| Formula | Symmetry | Functional | Mean atomic volume [A^3/atom] | experiment |
|---|---|---|---|---|
| AgCrZrS4 | Imma, no. 74 | DFT-r2SCAN | 20.6 | - |
| GeV2O6 | P-1, no. 2 | r²SCAN+U | 10.3 | - |
| 3R-WSe2 | R3m | r²SCAN+rVV10 | 20.7 | WSe2 (P63/mmc): volume 20.15 Å³/atom (diffraction) |
| stibioclaudetite (SbAsO3) | - | r²SCAN+rVV10 | 15.9 | volume 16.33 Å³/atom (diffraction) |
| laurionite-type strontium hydroxide iodide | - | DFT-r2SCAN | 22.4 | - |
| gadolinium zirconate | C2/m, no. 12 | DFT-r2SCAN | 16.8 | - |
| BaAs | P-62m, no. 189 | r²SCAN+rVV10 | 35.8 | - |
| SrCr2As2 | I4/mmm | DFT-r2SCAN | 20.9 | - |
| InGeSe3 | P-31m, no. 162 | r²SCAN+rVV10 | 25.6 | - |
| novgorodovaite (Ca2(C2O4)Cl2·2H2O) | - | DFT-r2SCAN | 11.8 | volume 11.88 Å³/atom (diffraction) |
| BaGd2PtO5 | P4/mbm, no. 127 | DFT-r2SCAN | 14.4 | volume 14.40 Å³/atom (diffraction) |
| vanadium pentafluoride | Pnma, no. 62 | r²SCAN+rVV10 | 13.0 | volume 14.16 Å³/atom (diffraction) |
| antimony selenide | R-3c, no. 167 | r²SCAN+rVV10 | 29.8 | Sb2Se3 (Pnma): volume 27.09 Å³/atom (diffraction) |
| LaYCu2O2Te2 | P4mm | DFT-r2SCAN | 19.6 | - |
| FeOCl-type titanium nitride bromide | - | r²SCAN+rVV10 | 18.2 | volume 18.26 Å³/atom (diffraction) |
| Sr5Nb5O17 | Pnnm | DFT-r2SCAN | 13.7 | volume 13.62 Å³/atom (295 K, diffraction) |
| Li14P2O3N6 | P-3, no. 147 | DFT-r2SCAN | 8.8 | - |
| USiO4 | I41/amd | r²SCAN+U | 12.8 | volume 12.77 Å³/atom (diffraction) |
| double perovskite Sr2HoRuO6 | - | DFT-r2SCAN | 13.6 | volume 13.62 Å³/atom (diffraction) |
| RbDy2CuSe4 | Cmcm, no. 63 | r²SCAN+rVV10 | 25.7 | volume 25.94 Å³/atom (diffraction) |
| tetraindium triselenide | Pnnm, no. 58 | r²SCAN+rVV10 | 27.7 | - |
| Ca3Co(CN)3 | P6_3/m, no. 176 | DFT-r2SCAN | 15.2 | - |
| GaCr3VSe8 | R3m, no. 160 | DFT-r2SCAN | 21.5 | - |
| ZnC4N6 | Pnma | r²SCAN+rVV10 | 15.0 | volume 15.53 Å³/atom (123 K, diffraction) |
| NdSbTe | P4/nmm, no. 129 | r²SCAN+rVV10 | 29.7 | - |
| KAl(BH4)4 | Fddd, no. 70 | DFT-r2SCAN | 9.8 | - |
| GdBi2O4I | P4/mmm | DFT-r2SCAN | 18.8 | volume 18.45 Å³/atom (diffraction) |
| TaO(AsO4) | Pnma, no. 62 | DFT-r2SCAN | 15.8 | - |
| BiInGeO5 | C2/c | DFT-r2SCAN | 13.5 | - |
| In2GeTe4 | I-4, no. 82 | r²SCAN+rVV10 | 36.1 | - |
| Na2UBr6 | P-3m1, no. 164 | r²SCAN+U | 33.1 | volume 33.07 Å³/atom (diffraction) |
| ordered Ba1.5Sr0.5MgSi2O7 | Cm, no. 8 | DFT-r2SCAN | 14.9 | - |